1. Cu2ZnSiTe2Se2 in C2: the study of doping limits (r2SCAN+rVV10, against HSE06's band edges) lowest Fermi level attainable by p-type doping, referenced to the VBM -0.13 eV, n-type pinning energy below the CBM 1.03 eV
2. Sr3CaHf4O12 in Pm: r2SCAN+rVV10 average volume per atom 13.3 Å3/atom
3. Si2ON2 in Cmc21, no. 36: HSE06 E_f -1.74 eV atom⁻¹ [experimental value: formation enthalpy = -925 kJ/mol (sinoite, 298.15 K)]
4. Ta3Ni4 in I4/mmm, no. 139, (112) surface plane, non-spin-polarized: r2SCAN surface formation energy 2.69 J/m2
5. half-Heusler MgNiSb: r2SCAN+rVV10 E_f -0.43 eV atom⁻¹
6. Pu2Al3Si4 in Cmce, no. 64: r2SCAN magnetic moment per atom 1.19 μB per atom
7. Hf2MnSi2 in C2/m, no. 12: r2SCAN density 9.64 g/cm³, energy above the lowest-energy combination of other phases 42 meV per atom, E_coh 5.79 eV atom⁻¹, density of states at the Fermi level 0.53 per eV per atom
8. MoSI in F-43m, no. 216: r2SCAN density 5.90 g/cm³, energy above the lowest-energy combination of other phases -3 meV per atom, E_coh 4.01 eV atom⁻¹
9. MgRh6SiAs3 in P-6m2, no. 187, (10-10) surface plane: r2SCAN surface formation energy 1.54 J/m2
10. Zn4B6O13 in I-43m, no. 217: HSE06 calculated lowest direct bandgap 5.62 eV, density 4.26 g/cm³, energy above the lowest-energy combination of other phases -31 meV per atom [experimental value: band gap = 5.82 eV (powder, absorption spectroscopy)]
11. Mg2Al2S5 in P-3m1, no. 164: r2SCAN+rVV10 shear modulus μ 27 GPa, Young's modulus 67 GPa
12. monticellite (CaMgSiO4) in Pnma, no. 62: r2SCAN density 3.06 g/cm³, energy above the lowest-energy combination of other phases -14 meV per atom, E_coh 6.05 eV atom⁻¹ [experimental value: density = 3.046 g/cm³ (monticellite, 298 K)]
13. quaternary Heusler MnCoNiSn: the study of a magnetic slab (r2SCAN) excess magnetic moment of the highest-moment element at the surface relative to the bulk 0.17 μ_B
14. Al2SiS in I-42d, no. 122: HSE06+D3 E_f -0.39 eV atom⁻¹
15. V7Ga in I4/mmm, no. 139, non-spin-polarized: r2SCAN E_f -0.09 eV atom⁻¹
16. Co5Ni4 in I4/mmm, no. 139: r2SCAN magnetic moment per atom 1.31 μB per atom